Calculated properties

1. D024 TiPt3, (0001) slab, 11.2 Å film: r2SCAN+D3(BJ)-ATM+SOC work function Φ 5.28 eV [expt.: TiPt3 (Pm-3m): work function 5.02 eV (single crystal, (111) face, ultraviolet photoelectron spectroscopy)]
2. MgNiIn [Pnma], (100) surface, 12.8 Å film: r²SCAN work function Φ 4.09 eV
3. TaVSi [Pnma], (001) surface, 7.8 Å film: SCAN+rVV10 work function Φ 4.51 eV
4. SrNi2In2, slab model of the (001) surface, about 10 Å thick (on the ordered crystal's own axes), with Al for the outermost In: HSE06 work function Φ 3.99 eV
5. LaSnSe [P4/nmm, No. 129], (100) slab, 12.5 Å film: LDA work function Φ 4.11 eV
6. Ru4Ni3, (100) film, about 8 Å thick ({221} on the underlying cubic axes), with Fe for the outermost Ru: HISS (remark: doubtful) work function Φ 3.96 eV
7. bct tin [I4/mmm, No. 139], (101) slab, 12.8 Å film: r2SCAN+SOC work function Φ 4.13 eV [expt.: Sn (β, I41/amd): work function 4.5 eV (outgassed surface, photoelectric threshold)]
8. CsRu2As2 [I4/mmm, No. 139], (101) slab, 15.5 Å film: MGGAC work function Φ 4.01 eV
9. YZr2Ga [Cmcm, No. 63], (110) slab, 8.3 Å film: LDA work function Φ 3.42 eV
10. La2GaTe [R-3m, No. 166], (11-20) slab, 10.8 Å film: SCAN+rVV10 work function Φ 2.71 eV
11. Sc4BBi2 [I4/mmm, No. 139], (001) slab, 22.4 Å film: HSE06 work function Φ 2.80 eV
12. Ca3Pt2In3 [P-62m, No. 189], (10-10) slab, 12.7 Å film: r2SCAN+SOC work function Φ 3.00 eV
13. Y2Pt6Si [C2/m, No. 12], (001) slab, 11.7 Å film: PBEsol work function Φ 4.80 eV
14. Zr2MnCu [P4/mmm, No. 123], (110) slab, 4.5 Å film: r²SCAN work function Φ 3.84 eV
15. Rh2AsSb [P21/c], (001) surface, 11.5 Å film: EV93 work function Φ 4.22 eV
16. PdAu4Al [Amm2, No. 38], (010) slab, 8.0 Å film: HSE06 work function Φ 4.76 eV
17. ScIn2AlN4 [R3m, No. 160], (11-20) slab, 6.3 Å film: PBEsol work function Φ 4.56 eV
18. ScPd7Ga2 [I4/mmm], (100) surface, 4.0 Å film: vdW-DF work function Φ 4.37 eV
19. LaPdSn [P-62m, No. 189], (10-10) slab, 19.7 Å film: PBEsol work function Φ 2.81 eV
20. Mg2In5Bi [Pbam], (100) surface, 10.2 Å film: HSE06 (remark: doubtful: the cells may differ in a second way, such as a distortion that only some of them made, so their differences needn't come from the stated change) work function Φ 3.86 eV
21. CoPtSe4 [P2/m], sheet, 1 layer: LDA work function Φ 5.69 eV
22. Fe2Ga2S5 [P6_3/mmc, No. 194], free-standing 2D crystal, 2 layers: HLE17 (remark: not the ground state) work function Φ 5.86 eV
23. Pd4Ag3Ga [I4/mmm, No. 139], (100) slab, 4.2 Å film: r²SCAN work function Φ 4.64 eV
24. Pd3AuCu [C2/c, No. 15], (001) slab, 8.9 Å film: LDA work function Φ 5.61 eV